First-principles data

At the r²SCAN+rVV10 level, tetragonal Bi<sub>2</sub>SnLa<sub>4</sub> (space group I-42d) shows a shear modulus of 27 GPa and a Young's modulus of 69 GPa.
According to r²SCAN+rVV10, monoclinic PtTe<sub>5</sub> (space group P2/m) has a shear modulus of 25 GPa and a Young's modulus of 62 GPa.
At the r²SCAN level, tetragonal AlPt<sub>6</sub>Ta (space group P4/mmm) shows a shear modulus of 106 GPa and a Young's modulus of 280 GPa.
According to r²SCAN, Ti4BN2 (space group P-1) has a shear modulus of 131 GPa and a Young's modulus of 328 GPa.
According to r²SCAN, CaCu5-type Ni<sub>5</sub>La has a shear modulus of 63 GPa and a Young's modulus of 165 GPa. In experiments on it, the shear modulus is 59.2 GPa (ultrasound) and the Young's modulus is 162.8 GPa (0 K, resonant ultrasound).
At the r²SCAN level, orthorhombic CuPbO<sub>2</sub> (space group Imma) shows a shear modulus of 31 GPa and a Young's modulus of 84 GPa.
According to GGA-PBEsol, hexagonal GaCd<sub>7</sub> (space group P-6m2) has a shear modulus of 3 GPa and a Young's modulus of 10 GPa.
According to r²SCAN, rhombohedral Ti<sub>3</sub>La<sub>4</sub>O<sub>12</sub> (space group R-3) has a shear modulus of 78 GPa and a Young's modulus of 202 GPa.